DFT results

MoWSe4 (Pmmn, No. 59) / HSE06 / calculated band gap E_g: 1.30 eV [measured: Mo0.5W0.5Se2 (monolayer, P63/mmc): optical gap 1.57 eV (monolayer, 300 K, photoluminescence)]
CoCdF4 (Cmmm, No. 65) / PBEsol / volume per atom: 13.3 A^3/atom
Ta2VC3 (Immm), (001) surface, 13.8 Å film / r2SCAN / calculated band gap E_g: 0.00 eV
Mo2W (001) surface (Fmmm, No. 69), 6.7-Å-thick slab / PBE / electron work function: 4.61 eV
Ge3Br2I4 (P-3m1, No. 164), neutral germanium vacancy defect (next to 6 Br), 36-atom supercell, referenced to the pure elements / MACE-MPA-0 (machine-learned potential) (remark: doubtful: it includes the strain energy of another functional's geometry) / formation energy E_f: 1.42 eV
GaAlPAs (010) surface (Pmc2_1, No. 26), 20.4-Å-thick slab / PBEsol / nearest-neighbor distance averaged over all atoms: 2.380 angstrom / vertical distance between the film's topmost and bottommost nuclei: 18.60 angstrom / shortest interatomic contact: 2.350 angstrom
Ga3As2Sb (010) surface (Imm2, No. 44), 18.8-Å-thick slab / LDA / ionization energy: 4.73 eV
L12 InNi3 (111) surface, 4.3-Å-thick slab / PBE / density of states within about 0.2 eV of the Fermi energy: 1.292 states/eV per atom / spin polarization near E_F: -65.85 % / largest on-site spin moment: 0.434 Bohr magnetons